First-principles data

LDA run on Ge3Si [P3m1], (0001) in-plane biaxial strain of -0.75% (remark: without LO-TO splitting) finished: highest Γ-point phonon frequency = 410 cm⁻¹
B3LYP run on In3GaSe3S [P3m1], -1.5% biaxial strain in the (0001) plane finished: calculated smallest valence-to-conduction band gap at the same k-point = 1.886 eV
r²SCAN+rVV10 run on Rh4PAs [R-3m] finished: calculated band gap Eg = 0.00 eV
HSE06 run on Pd5CoBr2, freestanding sheet, in the unit cell of CoPd5I2 finished: net magnetic moment μ = 0.62 Bohr magnetons per atom
PBEsol run on ZrHgO2Se [P4/mmm] finished: enthalpy of formation = -1.67 eV/atom
MACE-MPA-0+D3(BJ) (machine-learned potential) run on HfSi2O6 [C222], under uniaxial strain of -2% in the [010] direction finished: strain-induced change in total energy = 1.431 meV atom⁻¹, axial stress under uniaxial loading (tensile positive) = -1.322 GPa
LDA (VWN) run on Sn2ZrHfSe8, freestanding sheet, biaxially strained in plane by +3% (remark: doubtful) finished: density of states within about 0.2 eV of the Fermi energy = 0.211 states/eV per atom
PBEsol run on BN, freestanding sheet finished: hole conductivity effective mass (directional harmonic mean) = 0.631 m₀
r2SCAN run on L12 Ir3Ta [Pm-3m] finished: density of states within about 0.2 eV of the Fermi energy = 0.309 states/eV per atom, ⟨vF⟩ = 6.641 10⁵ m/s, shear modulus (VRH average) = 226.1 GPa, E_Hill = 558.4 GPa, elastic stiffness c11 = 581.0 GPa, elastic stiffness c12 = 236.7 GPa
WC run on L12 Pd3Ti [Pm-3m], in the unit cell of TiZn3 finished: ⟨vF⟩ = 2.601 10⁵ m/s
r²SCAN+D3(BJ) run on ReWS2Se2 [P-6m2], (0001) in-plane biaxial strain of +2.25% finished: lattice strain Δd/d0 of the (0001) planes = -2.021 %
LDA run on Pt2Mo-type Ni2V finished: density of states within about 0.2 eV of the Fermi energy = 0.844 states/eV per atom, ⟨vF⟩ = 3.533 10⁵ m/s
LDA run on CoSbO4 [I-4m2], (100) in-plane biaxial strain of +0.8% (remark: doubtful) finished: highest spin magnetic moment among all atomic sites = 0.601 Bohr magnetons
PBE run on rock-salt ZrAs, +1.5% equibiaxial strain in (001), other strain components zero finished: calculated band gap Eg = 0.00 eV [measured: unstrained ZrAs (P63/mmc): band gap 0 eV (metallic, no gap)]
HSE06@PBE run on GeSb2Se2Te2, freestanding sheet (remark: doubtful: the step to a band edge, which was taken from another method's bands, may not hold here) finished: electron affinity = 5.00 eV
PBEsol run on O3-CoNaO2 [R-3m], +3% [1-100] uniaxial strain, lateral dimensions fixed (remark: doubtful) finished: hole conductivity effective mass (directional harmonic mean) = 5.099 m₀
GW (G₀W₀@PBE) run on PbS [Fm-3m], in the unit cell of PbSe finished: calculated band gap Eg = 1.15 eV [measured: unstrained PbS (cubic, Fm-3m): band gap 0.41 eV (298 K)]
r²SCAN+rVV10 run on Pt3SSe5 [P3m1], +3% equibiaxial strain in (0001), other strain components zero finished: density of states within about 0.2 eV of the Fermi energy = 0.185 states/eV per atom
r2SCAN run on Tl2MnGe2O6 [Fdd2] finished: net magnetic moment μ = 0.45 Bohr magnetons per atom
PBEsol run on Ni6PtFe [Cmcm], (010) in-plane biaxial strain of +1.5% finished: net magnetic moment μ = 0.87 Bohr magnetons per atom
r2SCAN run on Zn3InAlO6 [R3m], +2% uniaxial strain along [0001], other dimensions held finished: lowest Γ-point phonon frequency excluding acoustic modes (imaginary reported as negative) = 57.05 cm⁻¹
RPBE run on RuHfSr2O6 [I4/m], +2.4% [100] uniaxial strain, lateral dimensions fixed finished: net magnetic moment μ = 0.20 Bohr magnetons per atom
PBE0 run on AlGaInSb3 [P3m1], +1.5% equibiaxial strain in (0001), other strain components zero finished: calculated band gap Eg = 0.00 eV
PBEsol run on Ti3ZrHf2N6 [Cm], (001) in-plane biaxial strain of -2% finished: density of states within about 0.4 eV of the Fermi energy = 0.355 states/eV per atom, strain-induced change in total energy = 14.94 meV atom⁻¹, average in-plane stress (tensile positive) = -11.35 GPa